Al4GeO8 (C2/m, no. 12), (001) surface plane, 22.9 Å slab by PBEsol -> ionization energy 6.71 eV
GdRuPdSi2 (I-4m2, no. 119), (100) surface plane, 4.1 Å slab by PBE -> largest spin moment on one atom 6.869 μB
MoSTe (P-3m1, no. 164) by HSE03 (remark: doubtful: the step to a band edge, which was taken from another method's bands, may not hold here) -> theoretical gap between filled and empty levels 0.000 eV
rhombohedral CrCl3 (R-3) by rev-vdW-DF2 -> lattice constant a 5.948 Å, lattice constant c 17.10 Å, density 3.011 g/cm³, mean distance to the nearest neighbour 2.341 Å, mean spacing of the layers 5.699 Å; vs experiment: a = 5.942, c = 17.333 Å (rhombohedral layered, 225 K, hexagonal setting, single crystal diffraction); CrCl3 (hexagonal): density = 2.87 g/cm³ (298 K)
MoRe3S4Te4 (R3m, no. 160), neutral S vacancy (next to 1 Mo and 2 Re), supercell size: 24 atoms, reference: pure elements by PET-MAD-S 1.6 (machine-learned potential) -> formation energy 3.38 eV
InSb, (110) film, about 9 Å thick by r²SCAN+rVV10 -> ionization energy 4.77 eV
Hf3S4Se2, vanadium atom occupying a Hf lattice site (next to 5 S and 1 Se) in a sheet, substituted fraction x = 1/9 by PW91 -> work function 5.83 eV
In5GaN4As2 (P31m), Si substituting for As, 1 in 6 by PBEsol (remark: doubtful) -> net spin moment of the cell 0.245 μB, largest spin moment on one atom 0.028 μB
Rb2LiFeF6 (P-3m1, no. 164), (11-20) surface plane, 9.1 Å slab by PBEsol -> electron affinity 5.02 eV
Hf3ZrO8 (I-42m, no. 121) by r2SCAN -> volume 11.0 Å³ per atom
HfTiN (Cmmm, no. 65) by PBEsol -> formation energy -1.40 eV per atom
Bi2OS2 (P4/nmm, no. 129) by PBE+D3(BJ) -> volume 21.6 Å³ per atom